Simulation summary

[RPBE] half-Heusler HfNiSn (F-43m), Al substituting for Sn, 1 in 8: theoretical largest spacing between adjacent energy levels near the Fermi level = 0.477 eV, theoretical HOMO-LUMO energy gap ΔEHL = 0.000 eV; vs measured: HfNiSn (F-43m): band gap 0.49 eV (roughly, above 200 K, from the activation of conduction, on a single crystal)
[HSE06@PBE] Ta3NbN4O4 (Cm), Mo substituting for Ta (site 1 of 3), 1 in 12 (remark: doubtful): theoretical largest spacing between adjacent energy levels near the Fermi level = 1.529 eV
[HSE06@PBE] CsCl (#65), neutral Cl vacancy (V_Cl), -3% biaxial strain in the (110) plane, 32-atom supercell: theoretical largest spacing between adjacent energy levels near the Fermi level = 4.937 eV, theoretical HOMO-LUMO energy gap ΔEHL = 0.880 eV, total magnetization of the cell = 1 μB, largest local magnetic moment (spin contribution) = 0.007 μB; vs measured: undoped CsCl (Pm-3m): band gap 8.3 eV
[LDA (VWN)] InBiPBr, substitutional S on the Br site (S_Br) in a sheet, doped with 25% sulfur, biaxially strained in-plane by +2%: theoretical largest spacing between adjacent energy levels near the Fermi level = 0.399 eV, theoretical HOMO-LUMO energy gap ΔEHL = 0.000 eV
[HSE06@PBE] InAlN2 (#160), neutral Al-on-In antisite defect (Al_In), supercell size: 28 atoms: theoretical largest spacing between adjacent energy levels near the Fermi level = 2.033 eV, theoretical HOMO-LUMO energy gap ΔEHL = 2.033 eV; vs measured: Al0.5In0.5N (alloy, wurtzite, P63mc): optical gap 2.56 eV (film, sputtered on sapphire, degenerate n-type 10^20-10^21 cm-3, Burstein-Moss shifted)
[GFN1-xTB (tight binding)] B2PN (P-4m2), neutral P vacancy, 32-atom cell: theoretical largest spacing between adjacent energy levels near the Fermi level = 2.373 eV, theoretical HOMO-LUMO energy gap ΔEHL = 0.000 eV
[DFT (LDA)] InGaSSe (#156): theoretical largest spacing between adjacent energy levels near the Fermi level = 0.491 eV, theoretical HOMO-LUMO energy gap ΔEHL = 0.491 eV
[DFT (LDA)] NaScO2 (#166), +4.5% biaxial strain in the (0001) plane: theoretical largest spacing between adjacent energy levels near the Fermi level = 3.936 eV, theoretical HOMO-LUMO energy gap ΔEHL = 3.936 eV